First-principles data

MACE-MPA-0 (machine-learned potential) run on hexagonal RbBr in P6_3/mmc finished: volume = 53.1 Å³/atom; vs lab value: RbBr (Fm-3m): volume 40.65 Å³/atom (diffraction)
PET-OMat-S (machine-learned potential) run on tetragonal ordered Sn0.5Ge0.5C3 in P-42m finished: volume = 9.6 Å³/atom
SevenNet-0 (machine-learned potential) run on epsilon-FeSi in P213, -0.8% uniaxial strain along [111] finished: volume = 11.0 Å³/atom
LDA run on cubic ordered In0.75Ga0.25 in Fm-3m finished: volume = 23.1 Å³/atom